First-principles data

PET-OMat-S (machine-learned potential) gives Zr3Ir2RhGa3 (P-62m) a formation energy per atom of -0.86 eV/atom.
r2SCAN+D3(BJ)-ATM predicts that RbSnCl2I (P21/m) has a formation energy per atom of -1.53 eV/atom.
AM05 gives Au2CuAg5 (I4/mmm) (remark: doubtful: it includes the strain energy of another functional's geometry) a formation energy per atom of 0.00 eV/atom.
As measured, MgTiO3 (R-3) has a formation enthalpy of -1572 kJ/mol (powder, 298 K, quoted from thermochemical tables). SevenNet-0 (machine-learned potential) gives LiNbO3-type MgTiO3 a formation energy per atom of -2.97 eV/atom.
PBEsol gives Tl2SeBr6 (I4/m) a formation energy per atom of -0.62 eV/atom.
PBEsol+D3(BJ) predicts that Zn5SSe4 (I-4) (remark: doubtful: it includes the strain energy of another functional's geometry) has a formation energy per atom of -0.65 eV/atom.
r2SCAN predicts that Fe4PtPd (F-43m) has a formation energy per atom of -0.10 eV/atom.
LDA gives W2SeTe3 (P2/m) (remark: doubtful: it includes the strain energy of another functional's geometry) a formation energy per atom of -0.21 eV/atom.
r2SCAN+SOC gives YOs2Si2 (I4/mmm) (remark: doubtful: it includes the strain energy of another functional's geometry) a formation energy per atom of -0.78 eV/atom.
r2SCAN gives Ta3Ag2 (I4/mmm) a formation energy per atom of 0.15 eV/atom.
r2SCAN+rVV10 gives NbVO5 (Pnma) a formation energy per atom of -2.72 eV/atom.
PBEsol predicts that Ta3Nb5 (P4/mmm) has a formation energy per atom of 0.00 eV/atom.
PBEsol predicts that HfTi3Ni4Ga2Bi2 (C2) has a formation energy per atom of -0.46 eV/atom.
OFR2 gives Rb2HfF6 (P-3m1) (remark: doubtful: it includes the strain energy of another functional's geometry) a formation energy per atom of -3.46 eV/atom.
r2SCAN gives V2Ru3Ge2 (R3m) a formation energy per atom of -0.41 eV/atom.
MACE-MPA-0 (machine-learned potential) gives Sc3Hf3MnSe2 (P-62m) (remark: doubtful: it relaxed to a cell whose proportions differ from the given one's by over 8%) a formation energy per atom of -0.71 eV/atom.
LDA predicts that Y2Ag2MgGa2 (C2/m) (remark: doubtful: it includes the strain energy of another functional's geometry) has a formation energy per atom of -0.44 eV/atom.
SevenNet-0 (machine-learned potential) predicts that Ta2MnCuPt12 (I4/mmm) has a formation energy per atom of -0.49 eV/atom.
LAK gives In2ScAg2Pd (I4/mmm) (remark: doubtful: it includes the strain energy of another functional's geometry) a formation energy per atom of -0.24 eV/atom.
PET-OMat-S (machine-learned potential) predicts that TiRu6Si5 (Cmmm) has a formation energy per atom of -0.69 eV/atom.
PBEsol predicts that HfZr6In (P-6m2) has a formation energy per atom of -0.11 eV/atom.
LAK gives Cs2PdH6 (Fm-3m) a formation energy per atom of -0.29 eV/atom.
PBEsol gives SrAlNbO5 (C2/c) a formation energy per atom of -3.00 eV/atom.
r2SCAN+rVV10 gives a two-dimensional structure of PbSnSSe (Pm) (1 layer) a formation energy per atom of -0.52 eV/atom.
PBEsol gives Ca2LaAu2 (P4/mbm) a formation energy per atom of -0.63 eV/atom.
PBEsol predicts that LaYAgZn (F-43m) has a formation energy per atom of -0.27 eV/atom.
MS-B86bl predicts that Sc2CuS (Cmcm) (remark: doubtful: it includes the strain energy of another functional's geometry) has a formation energy per atom of -1.07 eV/atom.
r2SCAN predicts that InAl2NAs2 (P3m1) has a formation energy per atom of -0.46 eV/atom.
PBEsol gives NbCuSn (Pnma) a formation energy per atom of -0.09 eV/atom.
SevenNet-l3i5 (machine-learned potential) predicts that Ba4TiSn3S12 (I4mm) has a formation energy per atom of -1.17 eV/atom.
r2SCAN gives HfTi3Se8 (P1) a formation energy per atom of -1.13 eV/atom.
LDA predicts that Sb2Si3S9 (P63/m) (remark: doubtful: it includes the strain energy of another functional's geometry) has a formation energy per atom of -0.47 eV/atom.